DFT results

Crystal, Space group, System, Method, Remark, Highest optical phonon frequency at Γ [cm-1], experimental value
CuAu-ordered CuInS2, P-4m2, +3% biaxial strain in the (100) plane, MACE-MPA-0 (machine-learned potential), without LO-TO splitting, 272, unstrained CuInS2 (I-42d): highest zone-centre phonon = 328 cm⁻¹ (infrared spectroscopy)
CuLaSi, P63/mmc, -4.5% uniaxial strain along [11-20], PET-OMat-S (machine-learned potential), without LO-TO splitting, 302, -
NiPtY2, P4/mmm, -, HSE06 hybrid DFT, without LO-TO splitting, 199, -
In3AlAs3Sb, Pmm2, at 0.5 GPa, HSE06 hybrid DFT, without LO-TO splitting, 343, -
Zn2Pd2MgBa, P-3m1, -, HSE06 hybrid DFT, without LO-TO splitting, 231, -
CsRbK2ZnSb2, R3m, -, r2SCAN meta-GGA, without LO-TO splitting, 285, -
ZnCd4STe4, R3m, -, HSE06 hybrid DFT, without LO-TO splitting, 271, -
Cu2InGaS4, I-4, +1.5% uniaxial strain along [110], GGA-PBEsol, without LO-TO splitting, 336, -
WLaN2, P4/mmm, -, GGA-PBEsol, without LO-TO splitting, 609, -
stannite-type HgCu2GeS4, -, +0.5% biaxial strain in the (110) plane, r2SCAN meta-GGA, without LO-TO splitting, 369, -
InAlRaTe4, I222, -, HSE06 hybrid DFT, without LO-TO splitting, 314, -
CdSnTe2, P3m1, +3% biaxial strain in the (0001) plane, DFT-LDA, without LO-TO splitting, 174, -
Ca4TeSeF4, Cmmm, +2% biaxial strain in the (001) plane, PET-OMAD-S (machine-learned potential), without LO-TO splitting, 365, -
Heusler Co2FeGe, Fm-3m, +2.4% uniaxial strain along [110], r2SCAN meta-GGA, without LO-TO splitting, 260, -
ordered Ba0.5Ca0.5As, P-6m2, -, GGA-PBEsol, without LO-TO splitting, 223, -
Cu2SnSb, R-3m, on the lattice of Au2SnSb, r2SCAN meta-GGA, without LO-TO splitting, 101, -
SrRa2Br6, P-62m, -, PET-MAD-S 1.6 (machine-learned potential), without LO-TO splitting, 138, -
Sc2CS, R3m, +2% biaxial strain in the (0001) plane, GGA-PBEsol, without LO-TO splitting, 517, -
SnCaAs2O8, C2/m, -, r2SCAN meta-GGA, without LO-TO splitting, 946, -
CuMoTi, P4/nmm, -, PET-OMat-S (machine-learned potential), without LO-TO splitting, 283, -
ordered SnS0.6Se0.4, Immm, -, GGA-PBEsol, without LO-TO splitting, 206, -
FeNb5, P4/mmm, +0.8% biaxial strain in the (001) plane, GGA-PBEsol, without LO-TO splitting, 241, -
Sr4Po3S, Pm-3m, -, r2SCAN meta-GGA, without LO-TO splitting, 136, -
Bi2AuRuO6, R3, -, SevenNet-l3i5 (machine-learned potential), without LO-TO splitting, 492, -
Mn3VNb2, P4/mmm, +2% biaxial strain in the (110) plane, GGA-PBEsol, without LO-TO splitting, 323, -
HfCu2BaS4, I222, +2.4% uniaxial strain along [100], r2SCAN meta-GGA, without LO-TO splitting, 356, -
Ir6Hf3InMg2, Immm, -, r2SCAN meta-GGA, without LO-TO splitting, 314, -
Ti4Ag, I4/mmm, -, GGA-PBEsol, without LO-TO splitting, 259, -
SnK2Se3, P-1, "-1.5% biaxial strain in the (001) plane, other dimensions held", GGA-PBEsol, without LO-TO splitting, 262, -
Hf2TaN3, Immm, -, PET-MAD-S 1.6 (machine-learned potential), without LO-TO splitting, 515, -
Ge5Si2C, P3m1, -, GGA-PBEsol, without LO-TO splitting, 729, -
Zn3Mg2S2Se3, R3m, -, r2SCAN meta-GGA, without LO-TO splitting, 381, -